DFT results

compound; space group; case; theory; remark; result; measured
WMo2; P-3m1, #164; +3% uniaxial strain along [0001], other dimensions held; EAM (force field); without LO-TO splitting; highest phonon wavenumber at q = 0 (without LO–TO splitting) 246 1/cm; -
NbSnS3Se; P3m1, #156; -; PW91; doubtful: it includes the strain energy of another functional's geometry; E_f -0.61 eV/atom; -
Li2AuF5; Cmcm, #63; -; r²SCAN+D4+SOC; doubtful: it includes the strain energy of another functional's geometry; E_f -2.14 eV/atom; -
Cu2InSn; P4/mmm, #123; on the lattice of Ag2InSn; DFT-PBE; -; avg. Fermi velocity vF 10.70 10⁵ m/s; -
platinum silicide (PtSi); P213, #198; -; DFT (r2SCAN); -; atomic volume 15.0 A^3/atom; PtSi (Pnma): volume = 14.95 Å³/atom (diffraction)
NbMo3S7Se; P3m1; -; PBE+D3(BJ); -; atomic volume 17.8 A^3/atom; -
Al2PSb; P-4m2, #115; +2.4% uniaxial strain along [100], other dimensions held; PET-OMat-S (machine-learned potential); -; "total energy per atom referenced to zero strain 5.364 meV per atom; stress along the uniaxial loading direction (positive for tension) 2.707 GPa"; -
Hf4SnPtS12; -; 2D sheet; HSEsol; -; CBM depth below vacuum 4.82 eV; -
Mn2FePd; P4/mmm, #123; on the lattice of Mn2FeNi; TPSS; -; calculated energy gap 0.00 eV; -
MgZnO2; Cm, #8; +0.75% uniaxial strain along [100]; DFT (LDA); -; conduction-band effective mass 0.25 m_0; -
Sc2Cl3Br3; R3, #146; -; vdW-DF-cx; -; calculated energy gap 2.87 eV; -
Zn2STe; P3m1; -1.5% biaxial strain in the (11-20) plane; DFT (LDA); doubtful: the gap is so narrow that the bands may be crossed or inverted; calculated min. direct gap 0.124 eV; -
wurtzite CdSe; P63mc; started as Cmc21; SCAN; -; E − EWZ 0.00 meV per atom; -
In3Al2Sb5; I-4m2, #119; on the lattice of Ga3Al2Sb5; AM05; -; calculated min. direct gap 1.136 eV; -
WFeB; Fmmm, #69; -; DFT-PBE; -; atomic volume 11.1 A^3/atom; -
hcp K; P63/mmc; -; MACE-MPA-0 (machine-learned potential); -; atomic volume 77.4 A^3/atom; K (Im-3m): volume = 72.23 Å³/atom (78 K, diffraction)
NbMoSn2S8; Pmm2, #25; +2.25% biaxial strain in the (010) plane; DFT (LDA); -; calculated energy gap 0.00 eV; -
WMoGeSi3; Cm, #8; +4.5% uniaxial strain along [100], other dimensions held; MS2; -; N(E) within ~0.2 eV of EF 0.158 states/eV per atom; -
cubic perovskite cesium tin triiodide; -; -2.4% biaxial strain in the (111) plane; B3PW91; -; calculated min. direct gap 1.023 eV; -
Hg2Ge; I41/amd; -; DFT-PBEsol; -; "theoretical density 11.63 g/cm^3; mean NN distance 3.028 Å; unit-cell edge length a 5.723 Å; length of lattice vector c 8.264 Å; average distance from the Hg site to its 6 nearest neighbors 2.882 Å"; -
tau-boride Ni20Al3B6; -; -; DFT-PBE; -; maximum spin magnetic moment on a single atom 0.000 Bohr magnetons; -
Ga8Te3Se3S2; Cm, #8; -; HSE06@PBE; -; calculated energy gap 1.28 eV; -
Si3GeO8; P1; -; DFT (r2SCAN); -; E_f -2.65 eV/atom; -
LiInPCl; R3m, #160; at 2 GPa; PBE+D3; -; calculated energy gap 0.90 eV; -